Formula  Symmetry  System  Method  Remark  Result  expt.
InAuI2  C2/m  -  GGA-PBEsol  doubtful: the gap is so narrow that the bands may be crossed or inverted  computed lowest direct bandgap 0.897 eV  -
CsRbNa2Ti2O6  Amm2, #38  +1.2% axial strain in the [100] direction  HSE06  -  computed lowest direct bandgap 5.297 eV  -
Ba2ZnF6  P-3m1  -0.75% uniaxial strain along [0001]  mBJ  -  computed lowest direct bandgap 7.653 eV  -
wurtzite InP  P63mc, #186  +1% axial strain in the [1-100] direction  PBEsol+D3  -  computed lowest direct bandgap 0.693 eV  InP (P63mc): band gap 1.42 eV (nanostructure, 300 K, photoluminescence)
Al3GaS4Te2  Cm, #8  -  HSE06  -  computed lowest direct bandgap 0.953 eV  -
La2S3  Fddd, #70  -  HSE06  -  computed lowest direct bandgap 3.236 eV  La2S3 (γ, Th3P4-defect structure, I-43d): optical gap 2.8 eV
MgZnSi2N4  I-4  -  GW (G0W0@HSE06)  -  computed lowest direct bandgap 5.265 eV  -
BeAg2GeTe3Se  P1, #1  -  DD-RSH-CAM  -  computed lowest direct bandgap 1.414 eV  -
Ga3AsSb2  P3m1, #156  8 GPa  HISS+SOC  -  computed lowest direct bandgap 0.419 eV  -
RbHI2  C2/c, #15  -  r2SCAN+rVV10  -  computed lowest direct bandgap 4.508 eV  -
Sr2GeO4  P21/m  at 6 GPa  HSE06  -  computed lowest direct bandgap 5.765 eV  -
BSeF  R3m, #160  -  HSE06+D3(BJ)  -  computed lowest direct bandgap 5.143 eV  -
Al4NP2As  P-4m2, #115  at the lattice parameters of Ga4NP2As  r2SCAN+rVV10  -  computed lowest direct bandgap 1.222 eV  -
IBr  P21/c  at 1 GPa  rVV10  -  computed lowest direct bandgap 1.171 eV  -
CsTaOBrF3  P1, #1  -  HSE06+D3(BJ)  -  computed lowest direct bandgap 4.420 eV; Hill-averaged shear modulus GH 7.67 GPa; aggregate Young's modulus Y (VRH) 20.02 GPa; Poisson's ratio (Hill) 0.305; longitudinal wave speed cL in a polycrystal 2.343 km/s; shear sound speed (polycrystalline) 1.241 km/s  -
Mg3Zn2STe4  Cm  -  evGW0@r2SCAN  -  computed lowest direct bandgap 3.250 eV  -